First-principles data

Formula  Symmetry  Case  observed  Functional  Remark  Result
MgCr2SnO6  R3  -  -  PBEsol+DMFT  -  largest lasting magnetic moment of any d shell in the paramagnetic regime 2.934 μ_B; maximum short-time (τ = 0) d-shell moment 3.069 μ_B
Mo3WN8  P-6m2  -  -  HSE  -  ΔEf -0.29 eV atom⁻¹
H3OI  R3m  in the unit cell of H3OBr  -  SevenNet-0+D3(BJ) (machine-learned potential)  -  lowest zone-centre optic mode frequency (negative when imaginary) 177.0 cm⁻¹
LiSc2NbO6  R3  -  -  MACE-MPA-0 (machine-learned potential)  -  Voigt–Reuss–Hill shear modulus 58.22 GPa; Hill-averaged Young's modulus 144.3 GPa; elastic stiffness coefficient c11 211.2 GPa; elastic stiffness coefficient c12 83.61 GPa; elastic stiffness coefficient c13 34.51 GPa; elastic stiffness coefficient c33 136.7 GPa
thortveitite (Sc2Si2O7)  -  -2.4% (001) biaxial strain  -  MS1  -  theoretical minimum vertical band gap 5.189 eV
In2Te  C2/m  -4.5% (001) biaxial strain  -  HSE  -  DOS within ~0.2 eV of EF 0.236 states/eV per atom
Ba2NiZn  R3m  -  -  GGA-PBEsol  -  V/N 33.4 A^3/atom
alpha-PbO  P4/nmm  +3% (110) biaxial strain, out-of-plane dimension fixed  -  LDA  -  strain energy Es 9.789 meV/atom; mean in-plane stress (negative in compression) 2.503 GPa
Kr  P63/mmc  -  Kr (P63/mmc): a = 4 Å (film, 26 K); Kr (solid, Fm-3m): density 2.801 g/cm³ (115.76 K, solid at melting point)  HSE06+D3  -  lattice parameter along the a axis 4.291 angstrom; c-axis lattice parameter 6.993 angstrom; calculated density 2.495 g/cc; ⟨dNN⟩ 4.285 angstrom; smallest first-neighbour distance of krypton 4.285 angstrom; maximum first-shell bond length around krypton 4.291 angstrom
HfZrRh2As2  R3m  -  -  rMGGAC  -  directionally averaged hole effective mass (harmonic mean) 0.311 m₀
Ti2NbAl9  Fmmm  -  -  r2SCAN+D3(BJ)  -  DOS within ~0.4 eV of EF 0.330 states/eV per atom
RaS  P63/mmc  -  RaS (Fm-3m): density 6.03 g/cm³  r²SCAN  -  lattice parameter along the a axis 4.539 angstrom; c-axis lattice parameter 7.990 angstrom; calculated density 6.013 g/cc; ⟨dNN⟩ 3.295 angstrom; average distance from S to its 6 nearest neighbors 3.295 angstrom
Ca2Nb2O7  C2/m  -  -  GGA-PBEsol  doubtful  electron effective mass m* 2.41 m₀
Hf6PtAl2  P-62m  -3% biaxial strain in the (11-20) plane, other dimensions held  -  SevenNet-0 (machine-learned potential)  -  lowest zone-centre optic mode frequency (negative when imaginary) 47.37 cm⁻¹
Pt2PdSn  Pmmm  on the lattice of Pt2PdAl  -  GGA-PBEsol  -  electrical resistivity at 300 K 20.3 μΩ·cm
Nb3Mo  Immm  -  -  LDA  -  lowest zone-centre optic mode frequency (negative when imaginary) 172.9 cm⁻¹
AgScGeS4  I-4  -  -  LDA  doubtful: it relaxed to a cell whose proportions differ from the given one's by over 8%  ΔEf -0.87 eV atom⁻¹
W2Ti2Ge3Si5  P4mm  -  -  HSE  -  DOS within ~0.4 eV of EF 0.267 states/eV per atom
chalcostibite CuSbS2  Pnma  -  thermal conductivity 1.5 W/(m K) (300 K)  r²SCAN  -  lowest zone-centre optic mode frequency (negative when imaginary) 35.14 cm⁻¹; average κL at 300 K 3.155 W/(m·K); isotropic average of the lattice thermal conductivity tensor at 300 K in the absence of isotopic disorder 3.165 W/(m·K)
CaRhCu4  F-43m  in the unit cell of CaAgCu4  -  r²SCAN  -  ⟨dNN⟩ 2.646 angstrom; mean Rh-site bond distance (CN = 16) 2.979 angstrom
MoIrPt  I4mm  -  -  PET-OMAD-S (machine-learned potential)  -  V/N 14.7 A^3/atom
Sr2ScAgO4  P4/mmm  -  -  HSE  -  ΔEf -2.56 eV atom⁻¹
SrZn2GaGe  I4mm  -  -  PBEsol+D3(BJ)  -  V/N 18.8 A^3/atom
K4InI3Br2  C2/m  -  -  r²SCAN  without LO-TO splitting  highest-frequency Γ mode without LO–TO splitting 127 cm⁻¹